{"formula": "In5As3P2", "sg": "C2", "xc": "evGW0 from r2SCAN", "minimum vertical QP gap in eigenvalue-only self-consistent GW with fixed W (evGW0) [eV]": 0.73, "experiment": "In5As3P2 (alloy, F-43m): band gap = 0.79 eV (film, 77 K, photoluminescence)"}
{"formula": "MgS2", "sg": "Pa-3", "xc": "evGW0 from r2SCAN", "minimum vertical QP gap in eigenvalue-only self-consistent GW with fixed W (evGW0) [eV]": 4.86}